{"formula": "orthorhombic Mo3WS8", "sg": "No. 44", "case": "under uniaxial strain of +0.75% in the [001] direction", "xc": "PBE+D3(BJ)", "volume [Å^3/atom]": 17.4}
{"formula": "trigonal GeSiO4", "sg": "No. 164", "xc": "DFT (PBE)", "volume [Å^3/atom]": 19.2}
{"formula": "monoclinic RbLuAg8Sb4", "sg": "No. 12", "xc": "DFT (PBE)", "volume [Å^3/atom]": 23.4}
{"formula": "orthorhombic In2B3P5", "sg": "No. 44", "xc": "PET-OMAD-S (machine-learned potential)", "volume [Å^3/atom]": 16.0}
{"formula": "monoclinic Sn5GeSi10", "sg": "No. 3", "case": "biaxial ε_∥ = +1%, (100) plane", "xc": "PET-MAD-S 1.6 (machine-learned potential)", "volume [Å^3/atom]": 24.8}
{"formula": "orthorhombic ZrNiGe2", "sg": "No. 31", "xc": "DFT (PBE)", "volume [Å^3/atom]": 16.6}
{"formula": "face-centered cubic copper", "measured": "volume 11.60 Å³/atom (diffraction)", "xc": "GFN1-xTB (tight binding)", "volume [Å^3/atom]": 14.0}
{"formula": "PtNi3GeSi3", "sg": "Pm", "case": "at 8 GPa", "xc": "MACE-MPA-0 (machine-learned potential)", "volume [Å^3/atom]": 12.7}
{"formula": "monoclinic Li3FeNi4O8", "sg": "No. 12", "xc": "PBE+U", "volume [Å^3/atom]": 9.0}
{"formula": "SiGe", "sg": "R-3m", "case": "+1% biaxial strain in the (0001) plane", "xc": "Tersoff (force field)", "volume [Å^3/atom]": 21.6}
{"formula": "orthorhombic Pb2ScNbO6 (lead scandium niobate)", "sg": "No. 38", "xc": "RPBE", "volume [Å^3/atom]": 14.8}
{"formula": "monoclinic Sc4InN5", "sg": "No. 12", "xc": "SevenNet-l3i5 (machine-learned potential)", "volume [Å^3/atom]": 11.8}